Computed values

trigonal Ge3Mg3Pt3Zn in P3m1, No. 156 / r²SCAN, for the best-conducting or the mean polarisation (remark: above a zero of ε1 at 2.37 eV that is too damped to count) / lowest plasmon energy for the most conductive or the average polarisation 16.48 eV
LaIr3B2 in P6/mmm / DFT-r2SCAN / calculated energy band gap 0.00 eV; vs measured: band gap = 0 eV (CaCu5 type (hP6), a metal, no gap)
rhombohedral Bi2SnTe4 in R-3m, No. 166 / DFT-HSE06 / calculated smallest direct band-gap energy E_g,dir 0.84 eV
perovskite-type rubidium niobate in Amm2, No. 38 / DFT-PBEsol / crystallographic density D_x 5.59 g/cc
rhombohedral Cl3PSe4W2 in R3, No. 146 / r²SCAN+rVV10 / calculated E_P at the smallest direct gap 3.19 eV
GeBr5Cl in P1 / rev-vdW-DF2 / volume 33.8 Å³ per atom
trigonal Cu2LuS4Y in P3m1, No. 156 / DFT-r2SCAN / volume 19.8 Å³ per atom
cubic MgOY3 in Pm-3m, No. 221 / PET-OMat, quasi-harmonic to first order, on a structure that the potential relaxed and DFT didn't / axial thermal expansivity (1/c)(dc/dT) at 300 K from an ML potential 12.1 ppm/K
cubic AuInLi2 in F-43m, No. 216 / DFT-r2SCAN / net magnetization 0.00 μ_B/atom
trigonal Na2O6Si in P321, No. 150 / DFT-HSE06 / calculated energy band gap 4.35 eV
Ti4SnC3 in P3m1 / DFT-r2SCAN / E_form -0.90 eV per atom
orthorhombic AlLiNa4S4 in I222, No. 23 / DFT-HSE06 / volume 20.9 Å³ per atom
hexagonal LaSi3Ti in P63/mmc, No. 194 / DFT-r2SCAN / r2SCAN square-wire resistivity ρ (w = 8 nm, T = 300 K) 60.4 micro-ohm cm
tetragonal O4Sn2Ti in P42/mbc, No. 135 / r²SCAN+rVV10, averaged at 300 K / average hole effective mass 1.14 m_e
monoclinic BGa3O6 in Cm, No. 8 / DFT-r2SCAN / energy separation to the next band at the valence band maximum 0.14 eV / minimum CB to CB+1 separation ΔE_min around the CBM 2.43 eV / minimum energy spacing between the highest and second-highest valence bands near the band edge 0.03 eV / energy of the lowest opposite-spin conduction state above the conduction band minimum 0.00 eV / splitting between the spin-up and spin-down valence band maxima 0.00 eV
Ti2AsSe in P-6m2 / isotropic Eliashberg theory in PBEsol / superconducting T_c within the isotropic approximation to Eliashberg theory 0.0 K
tetragonal F2HMgRb in P4/mmm, No. 123 / r²SCAN, of the electrons alone, at long wavelengths / refractive index n 1.562 / optical birefringence 0.015
tetragonal B2Ir2Lu in I4/mmm, No. 139 / DFT-r2SCAN / crystallographic density D_x 14.77 g/cc / E_coh per atom 6.95 eV per atom / electronic DOS g(E_F) 0.254 per eV per atom
Li3Lu3AlSi2 in P-62m / DFT-r2SCAN / calculated energy band gap 0.00 eV
LiAuF4 in C2/c / r²SCAN, of the electrons alone / refractive index n 1.594 / optical birefringence 0.093
rhombohedral CaMgO6Sn2 in R3, No. 146 / DFT-HSE06 / calculated smallest direct band-gap energy E_g,dir 4.14 eV
LiCaAlN2 in P21/c / DFT-r2SCAN / calculated energy band gap 3.27 eV
CaAl2Si2-type As2BaCd2 / r²SCAN, of the electrons alone, at long wavelengths / refractive index n 3.440 / optical birefringence 0.266
tetragonal CuH4Rh in P4/mmm, No. 123 / DFT-r2SCAN / calculated energy band gap 0.00 eV
NaLaHgSe3 in R3m / r²SCAN+rVV10 / net magnetization 0.00 μ_B/atom
Li2BiSeBr3 in R3m / r²SCAN+D4 / net magnetization 0.00 μ_B/atom
CaMgSi in F-43m / DFT-HSE06 / calculated smallest direct band-gap energy E_g,dir 1.69 eV; vs measured: CaMgSi (Pnma): band gap = 0.26 eV (photoemission)
orthorhombic Be2I8KNa3 in Pmc21, No. 26 / r²SCAN+rVV10 / bulk elastic modulus 13 GPa
PtRhTe2 in R3m / r²SCAN+rVV10, from the Fermi surface / mean plasma energy ħω_p 5.98 eV
Hg3SbO2F6 in R-3m / r²SCAN+rVV10 / volume 15.8 Å³ per atom
LiMn2CuAs2 in P42/nmc / DFT-r2SCAN / conduction-band density of states effective mass 2.12 m_e / electron effective mass in the lightest direction 0.80 m_e / electron effective mass in the heaviest direction 1.70 m_e / vertical energy gap from the conduction band edge to the next band up 0.01 eV / density of states effective mass of holes m_dh 2.44 m_e / hole effective mass in the lightest direction 0.67 m_e
trigonal IrTa3W2 in P-3m1, No. 164 / DFT-r2SCAN / net magnetization 0.00 μ_B/atom